According to PET-OMat-S (machine-learned potential), Hg2 Mg1 S1 Se2 (space group P3m1) has a volume of 22.5 Å³/atom.

At the MACE-MPA-0 (machine-learned potential) level, C4 Ti3 V3 (space group P3m1) shows a volume of 11.6 Å³/atom.

At the hybrid DFT (HSE06) level, ScZr2Au3Al3 (space group Amm2) (+2% biaxial strain in the (001) plane) shows a volume of 18.9 Å³/atom.

According to SOGGA, rock-salt YSe has a volume of 22.8 Å³/atom. In experiments on it, the volume is 23.76 Å³/atom (diffraction).

At the DFT (r2SCAN) level, Ge1 O4 Ti1 (space group I-4) (-0.75% biaxial strain in the (001) plane) shows a volume of 20.2 Å³/atom.

According to hybrid DFT (HSE06), Cu1 Ni1 Pd1 Si3 Y3 (space group P-6) (+1.2% biaxial strain in the (0001) plane) has a volume of 17.9 Å³/atom.

According to DFT (r2SCAN), Ag1 Ge1 Zr1 (space group P4/nmm) has a volume of 18.4 Å³/atom.

According to DFT (PBEsol), GaAl4N2As3 (space group I-4m2) (at 6 GPa) has a volume of 15.9 Å³/atom.

According to DFT (PBEsol), Ge1 In1 P1 (space group P3m1) (-0.75% biaxial strain in the (0001) plane) has a volume of 24.3 Å³/atom.

At the hybrid DFT (HSE06) level, Ba2ZnAsBi (space group P21/m) (-1% biaxial strain in the (010) plane) shows a volume of 35.9 Å³/atom.

At the DFT (r2SCAN) level, Al1 Mo5 (space group Cmmm) (+1.5% biaxial strain in the (010) plane) shows a volume of 15.7 Å³/atom.

At the DFT (r2SCAN) level, K1 S2 Zr1 (space group R-3m) shows a volume of 22.5 Å³/atom.

According to DFT (PBEsol), Co2 Fe2 Ni2 Pd1 (space group Cm) (R3m order with 25% unlike pairs) has a volume of 11.4 Å³/atom.

According to DFT (r2SCAN), ZrMnO4 (space group P21/c) (at 1.5 GPa) has a volume of 10.9 Å³/atom.

At the DFT (r2SCAN) level, Fe6 Ni7 Pt1 (space group P4/mmm) (at 1.5 GPa) shows a volume of 11.4 Å³/atom.

At the r2SCAN+rVV10 level, Mo1 S6 Sn1 W1 (space group P3m1) shows a volume of 19.6 Å³/atom.